First-principles data

Si2CGe (P6_3mc) / DFT-PBEsol / density of states within about 0.4 eV of the Fermi energy: 0.204 states/eV per atom
Li2TaNbO6 (R3), neutral Li vacancy (site 2 of 2), 40-atom cell, from the pure elements / MACE-MPA-0+D3(BJ) (machine-learned potential) / defect formation energy: 4.4 eV
ordered InBr0.5I0.5 (Amm2) / optB88-vdW / theoretical bandgap: 1.5 eV
FeCo2Ni (I-4m2), (100) surface, 5.2 Å film / WC (remark: doubtful: it includes the strain energy of another functional's geometry) / surface formation energy: 3.2 J/m²
InGaZnO4 (R3m) / DFT (LDA) / lattice constant a: 3.278 Å / c lattice constant: 25.48 Å / density: 6.593 g/cm^3 / average nearest-neighbor distance: 1.960 Å / shortest interatomic distance: 1.893 Å; vs lab value: InGaZnO4 (amorphous): density = 5.9 g/cm³ (film, X-ray reflectivity)
Ga4Al2As5N (Pm), Ge-on-Ga substitution (site 2 of 4), 1/8 substitution / DFT-PBE (remark: doubtful: it includes the strain energy of another functional's geometry) / energy of substitution: 0.8 eV
L12 AuAg3 (Pm-3m) / DFT-r2SCAN / density of states within about 0.4 eV of the Fermi energy: 0.255 states/eV per atom
magnesium zinc oxide MgZn5O6 (Cm), neutral O monovacancy (site 6 of 6), 36-atom simulation cell, with respect to the elemental phases / PW91 (remark: doubtful: it includes the strain energy of another functional's geometry) / defect formation energy: 4.1 eV
Be3Ni (I4/mmm) / DFT-PBEsol / density of states within about 0.4 eV of the Fermi energy: 0.255 states/eV per atom
orthorhombic germanium selenide / GLLB-SC / theoretical smallest direct gap: 1.495 eV; vs lab value: smallest direct gap = 1.15 eV (single crystal, room-temperature absorption)
TiMo3C2N2 (P-3m1), S-on-C substitution, 1/8 substitution / DFT-r2SCAN / density of states within about 0.4 eV of the Fermi energy: 0.343 states/eV per atom
ordered PbSe0.5S0.5, two-dimensional (2D) nanosheet / SevenNet-l3i5 (machine-learned potential) (remark: doubtful: the cell and its end members may not have kept one structure) / mixing enthalpy ΔH_mix with respect to PbSe and PbS in the same 2D structure: 7.260 meV/atom